{"compound": "Ba4F4Ga2MnS6", "space_group": "Cmce", "method": "DFT (r2SCAN)", "volume [Å³ per atom]": 22, "experimental value": "volume = 21.83 Å³/atom (293 K, diffraction)"}
{"compound": "NiPd3Si4", "space_group": "P2_1/m", "method": "DFT (r2SCAN)", "volume [Å³ per atom]": 14}
{"compound": "alpha-PbO2-type F2Mg", "method": "DFT (r2SCAN)", "volume [Å³ per atom]": 11, "experimental value": "F2Mg (P42/mnm): volume = 10.87 Å³/atom (diffraction)"}
{"compound": "HgSeTe (11.9% Te)", "space_group": "P3_221", "system": "random mixed crystal", "method": "r2SCAN+rVV10", "volume [Å³ per atom]": 27}